Calculated properties

HISS predicts that ZnHfN$_2$ [P3m1, no. 156] has a cell volume per atom of 12.0 Å3/atom. GGA-PBEsol gives PdSe$_2$ [Pa$\bar{3}$, no. 205] a cell volume per atom of 19.4 Å3/atom. In experiments on PdSe2 (Pbca), the volume is 21.20 Å³/atom (diffraction). PET-MAD-S 1.6 (machine-learned potential) predicts that Sr$_2$RuRhSi$_2$ [P$\bar{4}$m2, no. 115] has a lowest zone-center optical phonon frequency (negative if imaginary) of 104.1 cm^-1. PET-OMAD-S+D3(BJ) (machine-learned potential) predicts that YBrCl$_2$ [P1, no. 1] has a lowest zone-center optical phonon frequency (negative if imaginary) of 39.54 cm^-1. GGA-PBEsol gives CsRbTeF$_6$ [P3, no. 143] (ε$_{biax}$ = +1% in the (0001) plane) a cell volume per atom of 19.0 Å3/atom. GGA-PBEsol gives weberite-type La$_3$TaO$_7$ (under uniaxial strain of -2% in the [010] direction) a strain energy E$_s$ of 2.657 meV atom⁻¹ and a uniaxial stress (+ tensile, − compressive) of -2.930 GPa. Stillinger-Weber (force field) predicts that Cd5Hg2S6Se [Imm2] (+2% uniaxial strain along [100]) (remark: without LO-TO splitting) has a highest-frequency Γ mode without LO–TO splitting of 379 cm^-1. MS-B86bl gives AgCuAl$_4$ [P3m1, no. 156] a cell volume per atom of 15.7 Å3/atom.